Computed values

When lead chromate (PbCrO4) [I4_1/amd] is calculated with r2SCAN+rVV10, the volume is 15.3 Å³/atom. As measured, PbCrO4 (P21/c) has a volume of 14.62 Å³/atom (diffraction).
When rubidium tribromide (RbBr3) [P2_1] is calculated with r2SCAN+rVV10, the volume is 35.2 Å³/atom.
We ran r2SCAN+rVV10 on Na2Hg3PbBi4 [P4/mmm] and found that its volume is 28.6 Å³/atom.
When Ca2Zn2Br [R-3m] is calculated with r2SCAN+rVV10, the volume is 25.1 Å³/atom.
We ran hybrid DFT (HSE06) on KAuSe [Cmcm] and found that its volume is 31.6 Å³/atom. When KAuSe (Cmcm) is measured, the volume is 29.27 Å³/atom (diffraction).
We ran hybrid DFT (HSE06) on BiGeAsO6 [P312] and found that its volume is 11.8 Å³/atom.
When La2AcTaO7 [Cmcm] is calculated with DFT (r2SCAN), the volume is 15.4 Å³/atom.
When K16ZrPb12O4 [P-43n] is calculated with r2SCAN+rVV10, the volume is 33.3 Å³/atom.
When Li6AuZn [Pm-3] is calculated with DFT (r2SCAN), the volume is 16.0 Å³/atom.
We ran r2SCAN+rVV10 on Ca2NbN3 [Cmc21] and found that its volume is 14.1 Å³/atom.
When CaBi [P4/mmm] is calculated with DFT (r2SCAN), the volume is 30.7 Å³/atom.
When barium digermanide (BaGe2) [P4_332] is calculated with DFT (r2SCAN), the volume is 27.9 Å³/atom. Experimentally, BaGe2 (I41/amd) has a volume of 27.76 Å³/atom (diffraction).
When ZnVO2(PO4) [P1] is calculated with DFT (r2SCAN), the volume is 14.7 Å³/atom.
We ran DFT (r2SCAN) on Lu2PbC [P6_3/mmc] and found that its volume is 21.0 Å³/atom.
We ran DFT (r2SCAN) on lithium molybdate (Li2MoO4) [I-4] and found that its volume is 13.3 Å³/atom. In the lab, Li2MoO4 (R-3) shows a volume of 13.49 Å³/atom (150 K, diffraction).
When Li3BiSe2Br2 [P3m1] is calculated with r2SCAN+D4, the volume is 25.5 Å³/atom.